Calculated properties

HSE06 gives Ta$_{2}$Pt$_{2}$Se$_{5}$Te$_{3}$ (P3m1, No. 156) a DOS near E$_{F}$ (about ±0.4 eV) of 0.344 states/eV per atom.

LDA predicts that Fe$_{4}$IrRhSi$_{2}$ (P$\bar{4}$m2, No. 115) (remark: doubtful) has a MAE (positive for easy axis) of -0.002 meV per atom and a MAE per unit volume (positive for easy-axis anisotropy) of -0.026 MJ/m³.

r2SCAN gives LaLuV$_{2}$O$_{8}$ (I$\bar{4}$m2, No. 119) ((100) plane strained biaxially by -2.4%, remaining dimensions unchanged) a calculated direct band gap of 3.431 eV.

OFR2 gives CsKH$_{2}$Br$_{4}$ (I422, No. 97) a calculated band gap E$_{g}$ of 4.76 eV.

PBEsol gives CaNaAuGeS$_{4}$ (C2, No. 5) (-1.5% isotropic strain within the (010) plane) an average volume per atom of 22.4 Å3/atom.

In the lab, Ne (Fm-3m) shows a band gap of 21.69 eV (experimental value quoted from Haensel et al.). RS-DDH predicts that Ne (P6$_{3}$/mmc, No. 194) has a calculated direct band gap of 21.11 eV.

MACE-MPA-0 (machine-learned potential) predicts that Zr$_{2}$OsSi$_{2}$ (C2/m, No. 12) (lattice fixed to that of Zr$_{2}$FeSi$_{2}$) has a polycrystalline shear modulus in the Voigt-Reuss-Hill approximation of 103.9 GPa, a VRH-averaged elastic modulus E of 272.7 GPa, a Poisson's ratio (Voigt–Reuss–Hill average) of 0.312, a polycrystalline longitudinal elastic wave velocity v$_{l}$ of 6.546 km/s, a transverse acoustic velocity v$_{T}$ in polycrystalline form of 3.419 km/s and an elastic-constant Debye temperature T$_{D}$ of 451.7 K.

PET-OMat-S (machine-learned potential) predicts that NbRu$_{2}$Pt (P4/mmm, No. 123) has a formation energy per atom of -0.37 eV/atom.

r2SCAN gives CaZn$_{2}$O$_{3}$ (I$\bar{4}$m2, No. 119) a formation energy per atom of -2.06 eV/atom.

r2SCAN predicts that CsCuF$_{6}$ (R$\bar{3}$, No. 148) (+1.5% isotropic strain within the (10$\bar{1}$0) plane) has an average volume per atom of 16.7 Å3/atom.

r2SCAN gives Pb3ZnS4 (P-43m) an average volume per atom of 31.0 Å3/atom.

HSE06 predicts that MgWN2 (P63/mmc) (-1% biaxial strain in the (0001) plane) has a calculated direct band gap of 2.539 eV, a hole effective mass m$_{h}$* harmonically averaged over directions of 0.367 m0, a strain energy E$_{s}$ of 5.058 meV per atom and an average of the two in-plane principal stresses (tension taken as positive) of -8.307 GPa.

mBEEF gives La$_{2}$Ni$_{4}$RhB$_{4}$ (Fmmm, No. 69) (remark: doubtful: it includes the strain energy of another functional's geometry) a formation energy per atom of -0.41 eV/atom.

rMS-RPBEl predicts that Sr$_{2}$TeSe$_{2}$ (I4/mmm, No. 139) has an average volume per atom of 32.4 Å3/atom.

r2SCAN predicts that Co$_{3}$Ag$_{2}$Cu (C2/m, No. 12) (lattice fixed to that of Co$_{3}$Pt$_{2}$Cu) has a DOS near E$_{F}$ (about ±0.2 eV) of 0.596 states/eV per atom, a spin polarization ratio near the Fermi energy of -59.47 % and a largest local magnetic moment (spin contribution) of 1.893 μB.

r2SCAN predicts that CoPd$_{3}$GeSi$_{3}$ (Pm, No. 6) has a crystallographic density D$_{x}$ of 7.788 g/cc, a mean distance to the closest neighbouring atom of 2.374 angstrom, a length of lattice vector a of 5.509 angstrom, a lattice parameter b of 3.390 angstrom, a c lattice constant of 6.110 angstrom and a lattice angle β of the conventional cell of 90.13 °.

In experiments on unstrained CuGaS2 (I-42d), the band gap is 2.4 eV. GW (G0W0 from r²SCAN) predicts that chalcopyrite CuGaS$_{2}$ (I$\bar{4}$2d, No. 122) (+1.5% axial strain in the [100] direction) has a calculated band gap E$_{g}$ of 1.64 eV.

Experimentally, Al0.25Ga0.75N (alloy, amorphous) has an optical gap of 4.1 eV (film, from transmission cutoff near 300 nm, UV-visible transmission). HSE06@PBE gives Ga3AlN4 (P3m1) (-1.6% uniaxial strain along [0001]) a calculated band gap E$_{g}$ of 3.72 eV.

r²SCAN+rVV10 gives Ti$_{6}$NiPt (Pm$\bar{3}$, No. 200) a formation energy per atom of -0.43 eV/atom.

PBEsol+SOC predicts that an isolated sheet of K$_{2}$O (remark: doubtful: the pseudopotential, basis or grid may have caused an error) has a calculated band gap E$_{g}$ of 0.88 eV.

MACE-MPA-0 (machine-learned potential) gives InAsSTe$_{2}$ (Imm2, No. 44) a wavenumber of the lowest-lying optical phonon at the Brillouin zone centre (negative if imaginary) of -142.4 cm^-1.

PBEsol gives MoCo$_{5}$ (Cmmm, No. 65) (+3% isotropic strain within the (100) plane) an average volume per atom of 11.1 Å3/atom.

PBEsol gives Ca$_{2}$MnS$_{3}$ (C2/m, No. 12) a magnetic moment of 0.00 μB per atom.

PBEsol predicts that AgAl (Cmmm) has a formation energy per atom of 0.07 eV/atom.